At the PBEsol+D3 level, Al substituting for Ga in ZnGa2Se4 in P-42m (1 in 8) shows a calculated largest energy gap near the Fermi level of 1.221 eV and a calculated highest occupied to lowest unoccupied eigenvalue gap of 1.221 eV. In the lab, undoped ZnGa2Se4 (phase not stated) shows a band gap of 2.2 eV (298 K, approximate; structure uncertain).
At the HSE06 level, substitutional lutetium on the tin site in kesterite-type SnZnCu2S4 (substitution level 1/4) shows a calculated largest energy gap near the Fermi level of 1.444 eV and a calculated highest occupied to lowest unoccupied eigenvalue gap of 0.000 eV.
According to HSE06, substitutional arsenic on the phosphorus site in wurtzite-derived Zn2PN3 (substitution level 1/6) has a calculated largest energy gap near the Fermi level of 3.923 eV and a calculated highest occupied to lowest unoccupied eigenvalue gap of 3.923 eV. As measured, undoped Zn2PN3 (Cmc21) has a band gap of 3.8 eV (powder, 295 K, diffuse reflectance).
At the PBEsol level, the magnesium lanthanum zirconium oxide MgLa2ZrO6 in P2_1/c shows a calculated largest energy gap near the Fermi level of 4.213 eV and a calculated highest occupied to lowest unoccupied eigenvalue gap of 4.213 eV.
At the HSE06 level, Ni substituting for Cu in orthorhombic CuGeO3 in Pmma (1 in 6) (remark: not the ground state) shows a calculated largest energy gap near the Fermi level of 3.148 eV, a calculated highest occupied to lowest unoccupied eigenvalue gap of 3.148 eV, a net μ_spin per cell of 7 μB and a maximum spin magnetic moment on a single atom of 1.747 μB. In experiments on undoped CuGeO3 (Pmma), the optical gap is 3.5 eV (roughly, at an unstated temperature, from the absorption edge).
At the r2SCAN+D3(BJ)-ATM level, substitutional cadmium on the gallium site (next to 1 As and 3 P) in Ga3P2As in P6_3mc (substitution level 1/24) shows a calculated largest energy gap near the Fermi level of 1.232 eV and a calculated highest occupied to lowest unoccupied eigenvalue gap of 0.000 eV.
At the HSE06 level, a neutral Mg vacancy (site 3 of 3) in Mg6CoNiO8 in P4/mmm (32-atom cell) (remark: doubtful: the run may have ended in a false, metastable or unconverged electronic or spin state) shows a calculated largest energy gap near the Fermi level of 0.975 eV, a calculated highest occupied to lowest unoccupied eigenvalue gap of 0.000 eV, a net μ_spin per cell of 8 μB and a maximum spin magnetic moment on a single atom of 2.143 μB.
According to HSE06, a neutral vacancy on the iron sublattice (site 2 of 3) in lithium niobium iron oxide Li4NbFe3O12 in P2 (cell size N_atoms = 40) (remark: not the ground state; doubtful) has a calculated largest energy gap near the Fermi level of 0.435 eV.
According to HSE06, substitutional beryllium on the silicon site (site 2 of 2) in SiO2 in Ibam (substitution level 1/12) has a calculated largest energy gap near the Fermi level of 5.207 eV, a calculated highest occupied to lowest unoccupied eigenvalue gap of 1.573 eV, a net μ_spin per cell of 2 μB and a maximum spin magnetic moment on a single atom of 0.724 μB. Experimentally, undoped SiO2 (phase not stated) has a band gap of 9.0 eV (300 K).
At the GW (G0W0@r2SCAN) level, the barium strontium hafnium oxide Ba2SrHf2O7 in I4/mmm shows a calculated largest energy gap near the Fermi level of 5.056 eV and a calculated highest occupied to lowest unoccupied eigenvalue gap of 5.056 eV.
At the DD-r2SCANH level, neutral antisite cadmium on the zinc sublattice (site 1 of 4) in cadmium zinc sulfide CdZn4S5 in Cm (cell size N_atoms = 30) shows a calculated largest energy gap near the Fermi level of 3.427 eV and a calculated highest occupied to lowest unoccupied eigenvalue gap of 3.427 eV. Measurements on CdZn4S5 (alloy, F-43m) find a band gap of 3.25 eV (film, 190 nm, optical absorption).
According to MS2, a neutral Li-on-Sc antisite in LiScNiSi in F-43m (32-atom cell) has a calculated largest energy gap near the Fermi level of 0.508 eV and a calculated highest occupied to lowest unoccupied eigenvalue gap of 0.000 eV.
At the HSE06 level, substitutional tin on the aluminum site in AlAgSiO4 in I-4 (substitution level 1/5) shows a calculated largest energy gap near the Fermi level of 2.352 eV, a calculated highest occupied to lowest unoccupied eigenvalue gap of 0.420 eV, a net μ_spin per cell of 1 μB and a maximum spin magnetic moment on a single atom of 0.270 μB.
At the HSE06 level, HgZnSSe in P2221 shows a calculated largest energy gap near the Fermi level of 1.165 eV and a calculated highest occupied to lowest unoccupied eigenvalue gap of 1.165 eV.
According to DSH, a neutral vacancy on the phosphorus sublattice (next to 2 B and 2 Ga) in GaB4P5 in Imm2 (cell size N_atoms = 30) has a calculated largest energy gap near the Fermi level of 0.664 eV, a calculated highest occupied to lowest unoccupied eigenvalue gap of 0.000 eV, a net μ_spin per cell of 1 μB and a maximum spin magnetic moment on a single atom of 0.174 μB.
According to DD-r2SCANH, the yttrium fluoride YF3 in P-3c1 has a calculated largest energy gap near the Fermi level of 12.85 eV and a calculated highest occupied to lowest unoccupied eigenvalue gap of 12.85 eV.